formula	space group	case	functional	result	measured
InGaN2	#160	+3.6% strain applied along the [0001] axis	GGA-PBEsol	unit cell dimension a 3.324 Å; lattice parameter c 17.14 Å; density 6.454 g cm⁻³; average distance from each atom to its closest neighbor 2.013 Å; smallest first-neighbour distance of indium 2.121 Å; largest In–ligand distance in the first coordination shell 2.212 Å	-
C54 TiSi2	#70	pressure: 6 GPa	optB88-vdW	atomic volume 14 A^3/atom	TiSi2 (Fddd) at ambient pressure: volume = 14.14 Å³/atom (diffraction)
zinc-blende ZnSe	#216	+2% strain applied along the [111] axis	GGA-PBEsol	transverse acoustic velocity v_T in polycrystalline form 2.322 km/s; θ_D^el 273.4 K	unstrained ZnSe (F-43m): transverse speed of sound = 2.46 km/s, Debye temperature = 278.5 K (from elastic constants, ultrasonic elastic constants at low temperature)
B1 SrO	-	(001) in-plane biaxial strain of +2.25%	HSE06@PBE	theoretical energy gap 4.9 eV	unstrained SrO (Fm-3m): band gap = 5.8 eV
ScAl2N3	P3m1	+3% uniaxial strain along [0001]	GLLB-SC	theoretical energy gap 5.1 eV	-
RbO3Cl	R3m	-	GGA-PBEsol	C33 15.09 GPa; C44 11.25 GPa; Poisson's ratio from the Hill-averaged bulk and shear moduli 0.254; longitudinal wave speed c_L in a polycrystal 3.026 km/s; transverse acoustic velocity v_T in polycrystalline form 1.738 km/s; θ_D^el 222.4 K	-
Al4As3P	#215	-	GGA-PBEsol	bulk modulus K 76 GPa	-
ScC2	#191	in the ScB2 lattice	GGA-PBE	density of states within about 0.2 eV of the Fermi energy 0.508 states/eV per atom; Fermi velocity averaged over the Fermi surface 5.824 10⁵ m/s	-
ZrWN	#156	-	r²SCAN	orientationally averaged ρλ figure of merit 13.12 10⁻¹⁶ Ω m²; in-plane ρλ product 13.63 10⁻¹⁶ Ω m²; ρ_0λ along c 12.20 10⁻¹⁶ Ω m²; Poisson's ratio from the Hill-averaged bulk and shear moduli 0.287; longitudinal wave speed c_L in a polycrystal 5.960 km/s; transverse acoustic velocity v_T in polycrystalline form 3.257 km/s	-
TiTaCu2	#225	-	EAM (force field)	bulk modulus K 140 GPa	-
β-cristobalite SiO2	#122	-	r²SCAN	unit cell dimension a 4.962 Å; lattice parameter c 7.325 Å; density 2.212 g cm⁻³; average distance from each atom to its closest neighbor 1.613 Å	a = 5.07, c = 7.17 Å (β-cristobalite); SiO2 (phase not stated): density = 2.66 g/cm³ (298 K)
Al2SbP	P3m1	-	HSE	theoretical smallest direct gap 0.838 eV	-